{"compound": "trigonal ZnCdHg2S4 (zinc cadmium mercury sulfide)", "space_group": "P3m1, No. 156", "system": "1 + 1 superlattice", "method": "PET-OMat-S (machine-learned potential)", "elastic constant C44 [GPa]": 17.08}
{"compound": "ZnMnSeS", "space_group": "P3m1", "system": "4 + 4 superlattice", "method": "DFT (LDA)", "largest spin moment on one atom [μB]": 4.784}
{"compound": "orthorhombic Ga2In2AsSb3", "space_group": "Pmm2, No. 25", "method": "MACE-MPA-0+D3(BJ) (machine-learned potential)", "transverse speed of sound in a polycrystal [km/s]": 1.933, "elastic Debye temperature [K]": 207.1}
{"compound": "rhombohedral Zn2Cd2TeSe2S", "space_group": "R3m, No. 160", "system": "1 + 1 superlattice", "method": "SevenNet-l3i5+D3(BJ) (machine-learned potential)", "elastic constant C44 [GPa]": 12.69}
{"compound": "Ba2TiRuO6", "space_group": "P4/mmm", "method": "DFT-PBE", "volume [Å³ per atom]": 13.1}
{"compound": "PtSSe", "system": "isolated sheet, two layers, turned 180°, Se over S", "method": "PBE+D3(BJ)", "remark": "doubtful", "electron affinity [eV]": 5.36}
{"compound": "Ni3N", "space_group": "P6322", "method": "DFT-PBEsol", "formation energy [eV per atom]": -0.07}
{"compound": "MoS2 (molybdenum sulfide)", "system": "isolated sheet, two layers, parallel, S over a hollow", "method": "PBE+D3(BJ)", "remark": "doubtful", "ionization energy [eV]": 5.35}
{"compound": "orthorhombic NaAgCl2 (sodium silver chloride)", "space_group": "Pmmn, No. 59", "system": "2 + 2 superlattice", "method": "DFT (r2SCAN)", "electron effective mass [electron masses]": 0.36}
{"compound": "AlInMnNi", "space_group": "P4/mmm", "system": "2 + 2 superlattice", "method": "PET-OMat-S (machine-learned potential)", "formation energy [eV per atom]": -0.19}
{"compound": "MoSeTe", "system": "isolated sheet", "method": "hybrid DFT (HSE06)", "remark": "doubtful", "electron affinity [eV]": 3.26}
{"compound": "orthorhombic PbSnSi2CGe3", "space_group": "Pmm2, No. 25", "system": "1 + 1 superlattice", "method": "SCAN", "formation energy [eV per atom]": 0.35}
{"compound": "CuAu-ordered Al0.5Ga0.5N", "system": "1 + 1 superlattice", "method": "DFT-PBEsol", "electron effective mass [electron masses]": 0.25}
{"compound": "WSSe", "system": "isolated sheet, two layers, turned 180°, Se over S", "method": "hybrid DFT (HSE06)", "remark": "doubtful", "ionization energy [eV]": 6.18}
{"compound": "BiSnSbTe4", "system": "isolated sheet", "method": "WC", "ionization energy [eV]": 5.06}
{"compound": "NbAl5", "space_group": "P6322", "method": "WC", "remark": "doubtful", "density of states within about 0.4 eV of the Fermi level [states/eV per atom]": 0.497}
{"compound": "orthorhombic ordered In0.75Al0.25P", "space_group": "Amm2, No. 38", "method": "DFT-PBE", "hole mass (harmonic mean over directions) [m_e]": 0.176}
{"compound": "monoclinic NaAsSe2", "space_group": "Cm, No. 8", "method": "MS2", "calculated band gap [eV]": 0.77, "measured": "NaAsSe2 (Pc): band gap 1.75 eV (powder, optical absorption edge)"}
{"compound": "GaSe (gallium selenide)", "system": "isolated sheet, two layers, turned 180°, Se over Se", "method": "PBE+D3(BJ)", "electron affinity [eV]": 3.91}
{"compound": "PbAl2GeI2", "system": "isolated sheet", "method": "PBE+D3(BJ)", "lattice constant a [Å]": 3.997, "mean distance to the nearest neighbour [Å]": 2.831, "height between the outermost atoms [Å]": 8.650}
{"compound": "HfTiMo2CN3", "space_group": "P3m1", "system": "1 + 1 superlattice", "method": "DFT-PBEsol", "formation energy [eV per atom]": -0.84}
{"compound": "cubic K2TeCl6", "space_group": "Fm-3m, No. 225", "method": "DFT (LDA)", "formation energy [eV per atom]": -1.46}
{"compound": "CrPI", "system": "isolated sheet", "method": "rSCAN", "remark": "doubtful: it includes the strain energy of another functional's geometry", "formation energy [eV per atom]": 0.01}
{"compound": "monoclinic HfZrTa2S8 (hafnium zirconium tantalum sulfide)", "space_group": "P2/m, No. 10", "method": "PBE+D3(BJ)", "lattice constant a [Å]": 6.009, "lattice constant b [Å]": 3.447, "lattice constant c [Å]": 11.50, "density [g/cm³]": 6.192, "mean distance to the nearest neighbour [Å]": 2.482, "β of the conventional cell [°]": 90.13}
{"compound": "Ag", "space_group": "Fm-3m", "method": "DFT (LDA)", "Drude plasma energy (mean over directions) [eV]": 8.956, "resistivity times mean free path, ρλ (mean over directions) [10⁻¹⁶ Ω m²]": 8.669, "measured": "plasma energy 9.1 eV (Drude, interband term separate)"}
{"compound": "tetragonal ordered SrSe0.5S0.5", "space_group": "P4/mmm, No. 123", "system": "3 + 3 superlattice", "method": "DFT-PBE", "density [g/cm³]": 4.018, "mean distance to the nearest neighbour [Å]": 3.044, "lattice constant a [Å]": 4.376, "lattice constant c [Å]": 18.54, "mean distance from Se to its 6 nearest neighbours [Å]": 3.115, "mean distance from S to its 6 nearest neighbours [Å]": 3.071}
{"compound": "MoSe2 (molybdenum selenide)", "system": "isolated sheet, two layers, turned 180°, Se over Mo", "method": "DFT-PBE", "calculated band gap [eV]": 1.11}
{"compound": "anatase-type ZrO2", "space_group": "I41/amd", "method": "DFT-PBEsol", "remark": "doubtful", "hole mass (harmonic mean over directions) [m_e]": 1.186}
{"compound": "gamma-Ni3Mo", "method": "DFT-PBE", "lattice constant a [Å]": 4.238, "lattice constant b [Å]": 5.031, "lattice constant c [Å]": 4.465, "density [g/cm³]": 9.490, "mean distance to the nearest neighbour [Å]": 2.509, "mean distance from Mo to its 12 nearest neighbours [Å]": 2.566, "measured": "a = 5.06 Å (oP8, on the paper's own axes)"}
{"compound": "MnS2 (manganese sulfide)", "system": "isolated sheet, two layers, turned 180°, S over S", "method": "DFT (r2SCAN)", "magnetic moment [μB per atom]": 1.00}
{"compound": "PtAu", "space_group": "Cmmm", "system": "3 + 3 superlattice", "method": "EAM (force field)", "volume [Å³ per atom]": 16.4}
{"compound": "wurtzite AlAs", "space_group": "P63mc, No. 186", "method": "DFT (LDA)", "hole mass (harmonic mean over directions) [m_e]": 0.270}